Simulation summary

compound, space group, case, functional, remark, result, expt.
Ba2Au3Zn, Fmmm, -, DFT-r2SCAN, -, "principal plasma energy ratio ħω_p,mid/ħω_p,max 0.96; flat-surface absorptance averaged over the solar spectrum 45 %; visible light transmittance of a film 200 nm thick 0.00 %; LSPR quality factor −ε′/ε″ (λ = 555 nm) 0.52; R(555 nm) 53 %; ΔR between polarizations at 555 nm 33 points", -
Cs8TlPb6BiO12, P1, -, DFT-HSE06, -, V/N 27.9 Å³/atom, -
germania, C2/m, temperature: 300, DFT-HSE06, -, "HSE06 BTE lattice thermal conductivity κL in the best-conducting direction at 300 K 47.17 W m-1 K-1; Tr(κL)/3 of the isotope-pure crystal at 300 K from the phonon Boltzmann equation with HSE06 31.18 W m-1 K-1; Γ_4ph/Γ_total of heat-carrying modes (300 K, BTE, HSE06) 2.8 %; HSE06 BTE mean free path Λ50 at 50% thermal conductivity accumulation at 300 K 74.3 nm; aa component of the lattice thermal conductivity tensor at 300 K (phonon Boltzmann equation, DFT-HSE06) 18.77 W m-1 K-1; lattice thermal conductivity κb at 300 K from HSE06 BTE calculations 47.17 W m-1 K-1", "GeO2 (P42/mnm): thermal conductivity 52.9 W/(m K) (film, 1100 nm, along c, 300 K, time-domain thermoreflectance)"
Li2Lu2Y4N7, R-3m, spin-orbit: if heavy, "Ziman's formula (on r2SCAN's electron-phonon coupling, with PBEsol's spin-orbit correction)", -, phonon-limited TCR at 300 K 0.468 % per K, -
YSiBr5 (102), P2_1/m, -, DFT-r2SCAN, -, surface formation energy 0.02 J m⁻², -
Gd2O2Te, I4/mmm, -, DFT-r2SCAN, -, V/N 19.8 Å³/atom, volume 19.67 Å³/atom (diffraction)
Be18Al3CrO24, P-31m, -, r2SCAN+U, without LO-TO splitting, highest-frequency Γ mode without LO–TO splitting 1087 cm^-1, -
Zn8Si18O41(BO3)2 (510), C2, -, DFT-r2SCAN, may be polar, surface formation energy 1.60 J m⁻², -
CaPtGe, P2_13, -, DFT-PBEsol, -, rigidity modulus 11 GPa; modulus of elasticity in tension 33 GPa, -
MgRh2TiO6, R3, temperature: 300, r2SCAN+U, -, "lattice thermal conductivity along the most conductive direction at 300 K (BTE, r2SCAN+U) 22.15 W m-1 K-1; average lattice thermal conductivity of the isotopically pure crystal at 300 K (BTE, r2SCAN+U) 19.69 W m-1 K-1; four-phonon scattering fraction for heat-carrying modes at 300 K from the Boltzmann transport equation with r2SCAN+U 3.0 %; phonon mean free path at 50% cumulative lattice thermal conductivity at 300 K (BTE, r2SCAN+U) 72.9 nm; lattice thermal conductivity along the a axis at 300 K from the Boltzmann transport equation with r2SCAN+U 18.31 W m-1 K-1; lattice thermal conductivity along the b axis at 300 K (BTE, r2SCAN+U) 18.31 W m-1 K-1", -
ScTc2, P6_3/mmc, -, DFT-r2SCAN, -, rigidity modulus 36 GPa; modulus of elasticity in tension 101 GPa, -
PbSn2GeTe4, Pm, (100) surface, r2SCAN+rVV10, -, surface formation energy 0.26 J m⁻², -